DFT results

Task: estimate the MACE-MPA-0 (machine-learned potential) result for Pd3Au3Sb2 in R-3m (remark: without LO-TO splitting).
Answer: highest zone-center phonon 157 cm⁻¹

Q: What does PBEsol give for Li2PdO2 in Immm, orthorhombic (remark: without LO-TO splitting)?
A: The highest zone-center phonon is 608 cm⁻¹.

When NbP (non-centrosymmetric body-centred tetragonal (NbAs type), I41md) is measured, the highest zone-centre phonon is 389.2 cm⁻¹ (single crystal, 300 K, polarized micro-Raman).
Q: What does SevenNet-0 (machine-learned potential) give for NbP in P-6m2, hexagonal (remark: without LO-TO splitting)?
A: The highest zone-center phonon is 262 cm⁻¹.

Q: What does GFN1-xTB (tight binding) give for Al6NP5 in C222, orthorhombic (remark: without LO-TO splitting)?
A: The highest zone-center phonon is 425 cm⁻¹.